orthorhombic Ir1 Sc1 Y1 (Pnma) by PET-OMAD-S (machine-learned potential) (remark: doubtful: it relaxed to a cell whose proportions differ from the given one's by over 8%) => lowest ω_opt(Γ) (< 0 if imaginary) 42.59 cm-1
monoclinic ordered InTa0.5Nb0.5O4 (C2) by r2SCAN meta-GGA => mean nearest-neighbour (NN) distance of tantalum for a coordination number of 5 1.988 Å, mean nearest-neighbour (NN) distance of niobium for a coordination number of 5 1.955 Å
SrLa2Ag (P4mm), Na substituting for Sr, 1 in 8 by r2SCAN+SOC => N(E) within ~0.4 eV of EF 1.142 states/eV per atom
orthorhombic Al2 In1 N3 (Imm2) by TPSS (remark: doubtful: it includes the strain energy of another functional's geometry) => heat of formation -0.92 eV/atom
monoclinic Bi1 Pt14 Si20 (Pm), middle pair by r2SCAN meta-GGA => N(E) within ~0.4 eV of EF 0.284 states/eV per atom
trigonal N1 Ti2(10-11) slab (P-31m), 9.7 Å thick film by r2SCAN meta-GGA => surface energy 2.41 J m⁻²
La3InGe (Fmmm), (110) surface, 11.6 Å film by HISS => N(E) within ~0.2 eV of EF 0.702 states/eV per atom
monoclinic Co3 Ir1 Nb4 (Pm) by MACE-MPA-0 (machine-learned potential) => mean atomic volume 15.1 Å3/atom
tetragonal Cu3 Ga1 Ge4 Y2 (P-4m2), neutral germanium-on-copper antisite (GeCu) (4-fold site), 30-atom cell, μi = μi(pure element) by MACE-MPA-0 (machine-learned potential) => formation energy E_f 1.59 eV
Na2Ca2C3O9 (Amm2) by HSE06 hybrid DFT => theoretical largest gap near EF 6.569 eV, theoretical energy gap between occupied and unoccupied states 6.569 eV; vs experiment: optical gap = 6.05 eV (powder, UV cutoff edge in diffuse reflectance)
tetragonal Cu3 Ni1 Pd4 (P4/mmm), cobalt-for-copper substitution (CoCu) (site 2 of 3), 1-in-12 replacement by GGA-PBEsol => N(E) within ~0.4 eV of EF 1.007 states/eV per atom, spin polarisation in the vicinity of the Fermi level -41.08 %, cell spin magnetic moment 8.231 μ_B, highest spin moment of any atom 2.178 μ_B
tetragonal Al2 Ir3 Ta1 (P4/mmm), neutral vacancy on the iridium sublattice (VIr) (13-fold site), 24-atom cell, μi = μi(pure element) by MACE-MPA-0 (machine-learned potential) => formation energy E_f 2.73 eV